compound	space group	case	functional	result	expt.
CdHg2Zn2S5	R3m	-	PET-OMAD-S (machine-learned potential)	bulk modulus B 63 GPa	-
titanium arsenide	P4/nmm	-	WC	computed bandgap energy 0.00 eV	TiAs (P63/mmc): band gap 0 eV (metallic, no gap)
B4P2AsSb	Amm2	-	DFT-PBEsol	mean atomic volume 13.5 Å^3/atom	-
La4Pd3O8	I4/mmm	-0.8% biaxial strain in the (001) plane	MACE-MPA-0 (machine-learned potential)	strain-induced change in total energy 2.170 meV/atom; direction-averaged in-plane stress σ_ip (positive for tension) -2.913 GPa	-
ScCu4Al	F-43m	-	PET-MAD-S 1.6 (machine-learned potential)	bulk modulus B 115 GPa	-
Li5NBr2	Immm	-	DFT-PBEsol	wavenumber of the lowest-lying optical phonon at the Brillouin zone centre (negative if imaginary) 80.71 1/cm; average lattice thermal conductivity at room temperature 2.307 W m-1 K-1; direction-averaged lattice contribution to the thermal conductivity at room temperature with every element isotopically pure 2.325 W m-1 K-1	-
ordered Mg0.5Cd0.25Hg0.25Te	P3m1	-1% biaxial strain in the (0001) plane	DD-r2SCANH	computed direct band gap 1.518 eV	-
CuGaSiSe4	I-4	-	DFT-PBEsol	hole conductivity effective mass (directional harmonic mean) 0.341 mₑ; G_H 25.98 GPa; modulus of elasticity (Hill average) 65.15 GPa; stiffness matrix element C11 67.90 GPa; stiffness matrix element C12 23.36 GPa	-